Compound, Symmetry, Case, lab value, Functional, Result
ZrO2, Pca21, -1.6% uniaxial strain along [001], "unstrained ZrO2 (monoclinic, P21/c): smallest direct gap = 5.3 eV (electron energy loss spectroscopy)", DFT-PBE, calculated minimum direct band gap 4.000 eV
tetragonal CsRbFCl, P4/mmm, -, -, GW (G0W0@PBEsol), calculated band-gap energy 7.5 eV
Ga4P3As, Amm2, at 1.5 GPa, -, DFT-r2SCAN, volume per atom 20 Å³/atom
monoclinic ZrSi2O6, C2, +2% [100] uniaxial strain, -, RPBE, hole effective mass mh* harmonically averaged over directions 3.106 m₀; E_strain 1.381 meV per atom; longitudinal stress in uniaxial tension (+) or compression (−) 1.390 GPa